First-principles data

v2-sregTM gives AgInSb2 (Pmm2) a theoretical energy gap of 0.0 eV.
optB88-vdW predicts that Lu2S2Te (P-3m1) has a theoretical energy gap of 1.5 eV.
HSE06 predicts that Mg$_3$S$_2$Se (Immm) has a theoretical energy gap of 3.2 eV.
HSE06 predicts that YAl$_2$ (I4/mmm) has a theoretical energy gap of 0.0 eV. In experiments on YAl2 (Fd-3m), the band gap is 0 eV (a metal, no gap).
HSE06 predicts that monoclinic disilver carbonate has a theoretical energy gap of 1.9 eV. Experiment gives it a band gap of 2.5 eV (monoclinic).
PBEsol predicts that magnesium dioxide (Pnnm) has a theoretical energy gap of 3.3 eV. In the lab, MgO2 (Pa-3) shows an optical gap of 4.41 eV (nanostructure, UV-Vis absorption).
TM predicts that Ba6SnS8 (Fm-3m) has a theoretical energy gap of 1.1 eV.
LDA predicts that InScY$_2$N$_4$ (Pmm2) has a theoretical energy gap of 0.7 eV.
HISS gives Sb4Se4TeS (P2/m) a theoretical energy gap of 0.6 eV.
HSE06 gives Ga$_3$In$_2$As$_4$Sb (R3m) ((0001) biaxial strain, ε = +2%) a theoretical energy gap of 0.0 eV.
SCAN+rVV10 predicts that SrGe$_2$Cl$_6$ (C2/m) has a theoretical energy gap of 3.0 eV.
r²SCAN+rVV10 predicts that mercuric tungstate (I4$_1$/a) has a theoretical energy gap of 2.4 eV.
evGW0@r²SCAN gives ZnBe$_2$MgS$_4$ (P$\bar{4}$2m) ((001) biaxial strain, ε = -1%) a theoretical energy gap of 4.8 eV.
MGGAC gives In$_5$P$_2$Sb$_3$ (I$\bar{4}$m2) a theoretical energy gap of 0.8 eV.
HSE06 predicts that Cd$_2$Cs$_3$Cl$_7$ (I4/mmm) has a theoretical energy gap of 3.8 eV. Measurements on Cd2Cs3Cl7 (Ruddlesden-Popper n=2, I4/mmm) find an optical gap of 4.7 eV (nanostructure, diffuse reflectance UV-vis).
r²SCAN+D3(BJ)-ATM gives MoPt2-type Pt$_2$W ((001) biaxial strain, ε = +2%) a theoretical energy gap of 0.0 eV.
WC predicts that CuPt-ordered AlGaAs$_2$ (under 1.5 GPa) has a theoretical energy gap of 0.9 eV.
PBEsol predicts that CrMo2Ru6Si3 (Immm) has a theoretical energy gap of 0.0 eV.
WC predicts that Ni$_2$CuMo (I$\bar{4}$m2) has a theoretical energy gap of 0.0 eV.
vdW-DF-cx predicts that IrPt$_3$Mo$_4$ (Cmm2) has a theoretical energy gap of 0.0 eV.
PBEsol gives MgK$_2$GeSe$_4$ (I$\bar{4}$2m) ((110) biaxial strain, ε = +2.4%) a theoretical energy gap of 1.8 eV.
HSEsol predicts that Al$_3$PdTaTi (Amm2) has a theoretical energy gap of 0.0 eV.
HSE03 predicts that Ni$_2$Co$_2$AsP (Imma) has a theoretical energy gap of 0.0 eV.
DD-RSH-CAM gives B$_2$AsP (P3m1) (2/2 superlattice) a theoretical energy gap of 1.7 eV.